Computed values

Al4Ga2AuLa [P4/mmm]
functional: r2SCAN meta-GGA
remark: metallic, and in good metals electrons carry most of the heat
electronic thermal conductivity from the Wiedemann–Franz law at 300 K: 25 W/mK
Pugh ratio (K/G): 1.71
longitudinal speed of sound: 5.09 km s⁻¹
transverse speed of sound: 2.92 km s⁻¹
v_m: 3.25 km s⁻¹
θ_Debye: 360 K
amorphous limit of the lattice thermal conductivity: 0.84 W/mK

MoNi2Ru [I-4m2]
functional: r2SCAN meta-GGA
remark: metallic, and in good metals electrons carry most of the heat
electronic thermal conductivity from the Wiedemann–Franz law at 300 K: 32 W/mK
Pugh ratio (K/G): 2.53
longitudinal speed of sound: 6.32 km s⁻¹
transverse speed of sound: 3.21 km s⁻¹
v_m: 3.60 km s⁻¹
θ_Debye: 462 K
amorphous limit of the lattice thermal conductivity: 1.3 W/mK

GaY5S4 [I4/m]
functional: r2SCAN meta-GGA
remark: metallic, and in good metals electrons carry most of the heat
electronic thermal conductivity from the Wiedemann–Franz law at 300 K: 28 W/mK
Pugh ratio (K/G): 1.53
longitudinal speed of sound: 5.77 km s⁻¹
transverse speed of sound: 3.41 km s⁻¹
v_m: 3.77 km s⁻¹
θ_Debye: 400 K
amorphous limit of the lattice thermal conductivity: 0.89 W/mK

Al4Ag [R-3m]
functional: r2SCAN meta-GGA
remark: metallic, and in good metals electrons carry most of the heat
electronic thermal conductivity from the Wiedemann–Franz law at 300 K: 150 W/mK
Pugh ratio (K/G): 2.29
longitudinal speed of sound: 5.92 km s⁻¹
transverse speed of sound: 3.11 km s⁻¹
v_m: 3.48 km s⁻¹
θ_Debye: 409 K
amorphous limit of the lattice thermal conductivity: 1.1 W/mK

Ta2Mo [P4/mmm]
functional: r2SCAN meta-GGA
remark: metallic, and in good metals electrons carry most of the heat
electronic thermal conductivity from the Wiedemann–Franz law at 300 K: 60 W/mK
Pugh ratio (K/G): 3.48
longitudinal speed of sound: 4.57 km s⁻¹
transverse speed of sound: 2.09 km s⁻¹
v_m: 2.35 km s⁻¹
θ_Debye: 271 K
amorphous limit of the lattice thermal conductivity: 0.73 W/mK

SnAgLu [P-62m]
functional: r2SCAN meta-GGA
remark: metallic, and in good metals electrons carry most of the heat
electronic thermal conductivity from the Wiedemann–Franz law at 300 K: 16 W/mK
Pugh ratio (K/G): 1.91
longitudinal speed of sound: 3.79 km s⁻¹
transverse speed of sound: 2.11 km s⁻¹
v_m: 2.35 km s⁻¹
θ_Debye: 248 K
amorphous limit of the lattice thermal conductivity: 0.56 W/mK

Ga3RuTm [Pm-3m]
functional: r2SCAN meta-GGA
remark: metallic, and in good metals electrons carry most of the heat
electronic thermal conductivity from the Wiedemann–Franz law at 300 K: 23 W/mK
Pugh ratio (K/G): 1.92
longitudinal speed of sound: 4.76 km s⁻¹
transverse speed of sound: 2.64 km s⁻¹
v_m: 2.94 km s⁻¹
θ_Debye: 341 K
amorphous limit of the lattice thermal conductivity: 0.85 W/mK

RhTiMg [P4/nmm]
functional: r2SCAN meta-GGA
remark: metallic, and in good metals electrons carry most of the heat
electronic thermal conductivity from the Wiedemann–Franz law at 300 K: 28 W/mK
Pugh ratio (K/G): 1.46
longitudinal speed of sound: 5.65 km s⁻¹
transverse speed of sound: 3.38 km s⁻¹
v_m: 3.74 km s⁻¹
θ_Debye: 440 K
amorphous limit of the lattice thermal conductivity: 1.1 W/mK

MoW7 [Im-3m]
functional: r2SCAN meta-GGA
remark: metallic, and in good metals electrons carry most of the heat
electronic thermal conductivity from the Wiedemann–Franz law at 300 K: 140 W/mK
Pugh ratio (K/G): 2.04
longitudinal speed of sound: 5.36 km s⁻¹
transverse speed of sound: 2.92 km s⁻¹
v_m: 3.26 km s⁻¹
θ_Debye: 386 K
amorphous limit of the lattice thermal conductivity: 0.99 W/mK

V2WSi2 [P4/mbm]
functional: r2SCAN meta-GGA
remark: metallic, and in good metals electrons carry most of the heat
electronic thermal conductivity from the Wiedemann–Franz law at 300 K: 12 W/mK
Pugh ratio (K/G): 1.77
longitudinal speed of sound: 6.79 km s⁻¹
transverse speed of sound: 3.85 km s⁻¹
v_m: 4.28 km s⁻¹
θ_Debye: 538 K
amorphous limit of the lattice thermal conductivity: 1.4 W/mK

Ru2SrGeP [I4mm]
functional: r2SCAN meta-GGA
remark: metallic, and in good metals electrons carry most of the heat
electronic thermal conductivity from the Wiedemann–Franz law at 300 K: 32 W/mK
Pugh ratio (K/G): 1.37
longitudinal speed of sound: 4.89 km s⁻¹
transverse speed of sound: 2.98 km s⁻¹
v_m: 3.29 km s⁻¹
θ_Debye: 371 K
amorphous limit of the lattice thermal conductivity: 0.87 W/mK

Al3GaTi2 [Cmmm]
functional: r2SCAN meta-GGA
remark: metallic, and in good metals electrons carry most of the heat
electronic thermal conductivity from the Wiedemann–Franz law at 300 K: 46 W/mK
Pugh ratio (K/G): 1.36
longitudinal speed of sound: 7.28 km s⁻¹
transverse speed of sound: 4.44 km s⁻¹
v_m: 4.90 km s⁻¹
θ_Debye: 583 K
amorphous limit of the lattice thermal conductivity: 1.4 W/mK

Nb6TaTi [Amm2]
functional: r2SCAN meta-GGA
remark: metallic, and in good metals electrons carry most of the heat
electronic thermal conductivity from the Wiedemann–Franz law at 300 K: 16 W/mK
Pugh ratio (K/G): 4.94
longitudinal speed of sound: 4.83 km s⁻¹
transverse speed of sound: 1.93 km s⁻¹
v_m: 2.19 km s⁻¹
θ_Debye: 249 K
amorphous limit of the lattice thermal conductivity: 0.71 W/mK

IrSr2Ge [Amm2]
functional: r2SCAN meta-GGA
remark: metallic, and in good metals electrons carry most of the heat
electronic thermal conductivity from the Wiedemann–Franz law at 300 K: 22 W/mK
Pugh ratio (K/G): 2.18
longitudinal speed of sound: 3.42 km s⁻¹
transverse speed of sound: 1.82 km s⁻¹
v_m: 2.04 km s⁻¹
θ_Debye: 200 K
amorphous limit of the lattice thermal conductivity: 0.43 W/mK

PdTeSe [P3m1]
functional: r2SCAN+rVV10
remark: metallic, and in good metals electrons carry most of the heat
electronic thermal conductivity at 300 K from the Wiedemann–Franz law (r2SCAN): 28 W/mK
Pugh ratio (K/G): 2.73
longitudinal speed of sound: 3.57 km s⁻¹
transverse speed of sound: 1.77 km s⁻¹
v_m: 1.99 km s⁻¹
θ_Debye: 211 K
amorphous limit of the lattice thermal conductivity: 0.50 W/mK
expt.: PdTeSe (alloy, CdI2-type 1T, Se/Te disordered, P-3m1): Debye temperature 213 K (calorimetric, specific heat)

GaNiY2Ge5 [Amm2]
functional: r2SCAN meta-GGA
remark: metallic, and in good metals electrons carry most of the heat
electronic thermal conductivity from the Wiedemann–Franz law at 300 K: 16 W/mK
Pugh ratio (K/G): 1.60
longitudinal speed of sound: 5.03 km s⁻¹
transverse speed of sound: 2.94 km s⁻¹
v_m: 3.26 km s⁻¹
θ_Debye: 363 K
amorphous limit of the lattice thermal conductivity: 0.85 W/mK